First-principles data

At the PBEsol level, tetragonal CuMgBa (P4/nmm, #129) shows an average volume per atom of 28.3 Å³/atom.

According to r2SCAN, hexagonal GaNiTi4N2 (P-6m2, #187) has an average volume per atom of 12.3 Å³/atom.

At the PBEsol level, tetragonal Ga2In2Mg (P4/mbm, #127) shows an average volume per atom of 21.8 Å³/atom.

At the MACE-MPA-0 (machine-learned potential) level, monoclinic NiFeSe4 (P2_1/c, #14) shows an average volume per atom of 16.7 Å³/atom.

According to HSE06, Ga2Al3PSb3As (C2) has an average volume per atom of 25.9 Å³/atom.

According to PBEsol, orthorhombic ZnSrBaP2 (Cmc2_1, #36) has an average volume per atom of 25.9 Å³/atom.

According to HSE06, trigonal CaBa8Se3Te6 (P31m, #157) has an average volume per atom of 40.0 Å³/atom.

At the SevenNet-0 (machine-learned potential) level, tetragonal Mo2WTa3 (P4/mmm, #123) shows an average volume per atom of 17.0 Å³/atom.

According to PBEsol, monoclinic InAuSTe (Cm, #8) has an average volume per atom of 28.6 Å³/atom.

At the rVV10 level, Zr4Se2TeS5 (Cm) shows an average volume per atom of 25.3 Å³/atom.

According to MACE-MPA-0+D3(BJ) (machine-learned potential), HgInTeI (P3m1) has an average volume per atom of 36.3 Å³/atom.

Experimentally, Sr2Sb2O2Se3 (P21/c) has a volume of 24.05 Å³/atom (295 K, diffraction). According to OFR2, Sr2Sb2O2Se3 (C2/m) has an average volume per atom of 23.2 Å³/atom.

At the r2SCAN+rVV10 level, hexagonal Cu3Ge (P6_3/mmc, #194) shows an average volume per atom of 12.2 Å³/atom.

According to r2SCAN, hexagonal In5PdDy3 (P-62m, #189) has an average volume per atom of 24.5 Å³/atom.

According to PET-MAD-S 1.6 (machine-learned potential), tetragonal Ca3Sr2Ba (P4/mmm, #123) (remark: doubtful: it relaxed to a cell whose proportions differ from the given one's by over 8%) has an average volume per atom of 50.5 Å³/atom.

According to PBEsol, orthorhombic Ni3CoRu4 (Imm2, #44) has an average volume per atom of 12.0 Å³/atom.

At the PBEsol level, rhombohedral GaTa4Te3SeS4 (R3m, #160) shows an average volume per atom of 23.2 Å³/atom.

At the GFN1-xTB (tight binding) level, Al3GaP2As2 (I4/mmm) shows an average volume per atom of 17.2 Å³/atom.

According to LAK, cubic MoBaO3 has an average volume per atom of 13.7 Å³/atom.

According to rev-vdW-DF2, tetragonal Ta5Se2 (I4/mmm, #139) has an average volume per atom of 18.8 Å³/atom.

At the LDA level, B8 AlP shows an average volume per atom of 15.6 Å³/atom.

At the PBEsol level, chalcopyrite SnCdP2 (I-42d, #122) shows an average volume per atom of 25.1 Å³/atom.

According to r2SCAN+D3(BJ)-ATM, hexagonal TaAs (P6_3/mmc, #194) has an average volume per atom of 17.1 Å³/atom.

At the HSE06 level, orthorhombic VTiO4 (Pmc2_1, #26) shows an average volume per atom of 16.0 Å³/atom.

At the r2SCAN level, rhombohedral PtLa2Ba (R-3m, #166) shows an average volume per atom of 41.9 Å³/atom.

According to PBEsol, Sc2PSb (C2/m) has an average volume per atom of 21.0 Å³/atom.

According to PBEsol, Pb5SnSeS5 (Pm) has an average volume per atom of 25.7 Å³/atom.

In experiments on CuMgAs (P4/nmm), the volume is 16.31 Å³/atom (diffraction). According to PBEsol, hexagonal CuMgAs (P6_3mc, #186) has an average volume per atom of 16.1 Å³/atom.

At the PBEsol level, orthorhombic Li2RbBrCl2 (Immm, #71) shows an average volume per atom of 23.8 Å³/atom.

According to EAM (force field), monoclinic NiPtPdCo6 (Cm, #8) has an average volume per atom of 11.9 Å³/atom.

At the PBEsol level, monoclinic Zr2Lu2O7 (C2/m, #12) shows an average volume per atom of 15.6 Å³/atom.

Experiment gives PuRb2Cl6 (P63mc) a volume of 31.11 Å³/atom (diffraction). According to PBEsol, trigonal PuRb2Cl6 (P-3m1, #164) has an average volume per atom of 29.6 Å³/atom.